Computed values

Crystal  Symmetry  System  Functional  Remark  Result  lab value
Au2Ag3  Immm  -  DFT (PBEsol)  -  density of states within about 0.2 eV of the Fermi level 0.242 states/eV per atom  -
rhombohedral RbCrSe2  R-3m, No. 166  90° spin spiral  DFT-LDA  -  largest spin moment on one atom 2.852 μB; energy relative to the parallel start 60.75 meV per Cr atom  -
LaCdGa  P63/mmc  -  DFT (PBEsol)  -  volume 24.5 Å³/atom  -
monoclinic C6H8N2O2  P21/c, No. 14  -  DD-PBE0  -  calculated smallest direct gap 4.563 eV  -
orthorhombic tin telluride  Pnma, No. 62  [010]–[001] shear strain: +3.6%  r2SCAN+rVV10  -  mean distance to the nearest neighbour 2.952 Å; shortest distance from Sn to its first shell of neighbours 2.952 Å; longest distance from Sn to its first shell of neighbours 2.988 Å  -
2H-niobium disulfide  -  -  optPBE-vdW  -  bulk modulus 45 GPa  NbS2 (3-layer polytype, R3m): bulk modulus 57 GPa (powder X-ray diffraction in a diamond anvil cell to 14 GPa)
hexagonal indium phosphide  P63/mmc, No. 194  -  GFN1-xTB (tight binding)  -  elastic constant C44 72.49 GPa; Poisson's ratio (Hill average) 0.294; longitudinal speed of sound in a polycrystal 5.051 km/s; transverse speed of sound in a polycrystal 2.728 km/s; elastic Debye temperature 330.8 K  InP (F-43m): Poisson's ratio 0.36, longitudinal speed of sound 5.13 km/s; InP (zincblende, F-43m): transverse speed of sound 3.1 km/s (300 K), Debye temperature 321 K (300 K)
La3In2Ga  P-3m1  +1.6% biaxial strain in the (11-20) plane, other dimensions held  r2SCAN meta-GGA  -  mean distance to the nearest neighbour 3.360 Å; shortest distance from In to its first shell of neighbours 3.369 Å; longest distance from In to its first shell of neighbours 3.999 Å  -
Pd5PbAs  P4/mmm  -2.4% biaxial strain in the (001) plane  OFR2  -  reflectance at 589 nm 64.29 %; refractive index at 589 nm 2.870; extinction coefficient at 589 nm 4.143; refractive index at 193 nm 1.464; extinction coefficient at 193 nm 1.794  -
orthorhombic Co5PdAl6  Cmmm, No. 65  [010] axis strained uniaxially by +0.5%  r2SCAN meta-GGA  -  magnetic moment 0.20 μB/atom  -
triclinic C12H18P2O5  P1, No. 1  under 1.5 GPa pressure  rVV10  -  lattice constant a 4.528 Å; lattice constant b 5.518 Å; lattice constant c 13.26 Å; density 1.611 g/cm³; mean distance to the nearest neighbour 1.110 Å  -
C2H8ClNOGe  P-1  at 1.5 GPa  r2SCAN+D3(BJ)  -  hole mass (harmonic mean over directions) 2.687 m_e  -
orthorhombic Pb3ZrTiRuO9  Amm2, No. 38  ε_biax = +2.4% in the (100) plane  TASK  -  density of states within about 0.4 eV of the Fermi level 0.111 states/eV per atom; spin polarisation near the Fermi level -92.52 %; largest spin moment on one atom 1.481 μB  -
BaAu5  P6/mmm  -  PET-OMat-S (machine-learned potential)  -  formation energy -0.46 eV/atom  -
orthorhombic MnIr3Pd  Imm2, No. 44  with the lattice vectors of MnCo3Pd  HSE06 hybrid DFT  doubtful: it relaxed to a cell whose proportions differ from the given one's by over 8%  calculated band gap 0.00 eV  -
monoclinic C10H16N4O4  P21/c, No. 14  under 3 GPa pressure  GW (G₀W₀@PBEsol)  -  calculated smallest direct gap 5.838 eV  -